Simulation summary

We ran r2SCAN+D3(BJ) on Rh at the vanadium position (Rh_V) in high-pressure δ-vanadium pentoxide (1/8 substitution) and found that its net spin moment of the cell is 2 μB and its largest spin moment on one atom is 0.774 μB.
When In at the Ag position (In_Ag) in B11 TiAg (P4/nmm) (1/16 substitution) is calculated with PET-MAD-S 1.6 (machine-learned potential), the substitution energy is -0.3 eV.
We ran r2SCAN meta-GGA on a (101) film of CaCoSb2 (about 8 Å thick (on the ordered crystal's own axes), with P for the outermost Sb) and found that its density of states within about 0.2 eV of the Fermi level is 0.504 states/eV per atom.
When Cl substituting for Se in LaPd4Se2 (P42/mnm) (1 in 8) is calculated with HSE06 hybrid DFT, the density of states within about 0.4 eV of the Fermi level is 0.260 states/eV per atom.
When orthorhombic SnGe2Se2Te (Cmc2_1) is calculated with DFT (PBEsol), the bulk modulus is 33 GPa.
We ran r2SCAN meta-GGA on wolframite-type FeVO4 (P2/c) (remark: not the ground state) and found that its lattice constant a is 4.491 Å, its lattice constant b is 5.515 Å and its lattice constant c is 4.781 Å. Experiment gives FeVO4 (P2/c) a = 4.511, b = 5.527, c = 4.851 Å (on the paper's own axes).
When the (001) inverse trirutile Cr2TeO6 surface (d_slab = 18.3 Å) is calculated with HSE06 hybrid DFT, the mean distance to the nearest neighbour is 1.861 Å and the distance between the film's outermost nuclei is 17.95 Å.
We ran DFT (PBEsol) on I at the Te position (I_Te) (site 2 of 8) in triclinic mercury zinc telluride Hg5Zn3Te8 (P1) (1/16 substitution) and found that its calculated gap between filled and empty levels is 0.000 eV.
When the (100) monoclinic cobalt nickel silicide CoNiSi2 surface (P2_1) (d_slab = 13.2 Å) is calculated with r2SCAN meta-GGA, the work function is 5.0 eV.
We ran LAK on the neutral Sc vacancy (V_Sc) in monoclinic scandium indium gallium nitride ScInGaN3 (C2/m) (periodic cell with 24 atoms) and found that its net spin moment of the cell is 3 μB and its largest spin moment on one atom is 0.502 μB.
We ran HSE06 hybrid DFT on the neutral Al vacancy (V_Al) in tetragonal lithium cadmium aluminum selenide LiCd2AlSe4 (I-4) (40-atom supercell, elemental reference states) (remark: doubtful: it includes the strain energy of another functional's geometry) and found that its defect formation energy is 6.1 eV.
We ran PET-MAD-S 1.6 (machine-learned potential) on a (100) slab of tetragonal IrZn8 intermetallic (I4/mmm) (d_slab = 8.1 Å) and found that its surface energy is 1.0 J/m2.
When the neutral Pt vacancy (V_Pt) in tetragonal PtPdCu6 intermetallic (P4/mmm) (32-atom supercell, elemental reference states) is calculated with SevenNet-l3i5 (machine-learned potential), the defect formation energy is 1.9 eV.
When Al substituting for In (next to 4 Po) in AgIn2Po3At (P1) (1 in 8) is calculated with HSE06 hybrid DFT (remark: doubtful: it includes the strain energy of another functional's geometry), the substitution energy is -0.2 eV.
When the (100) surface of Pb4SnSe2Te3 (I4mm) (8.9 Å film) is calculated with r2SCAN meta-GGA, the electron affinity is 3.8 eV.
We ran HSE06 hybrid DFT on a (10-10) slab of trigonal Mg6Pt2Ag intermetallic (P-3m1) (d_slab = 15.9 Å) (remark: doubtful: it includes the strain energy of another functional's geometry) and found that its surface energy is 1.0 J/m2.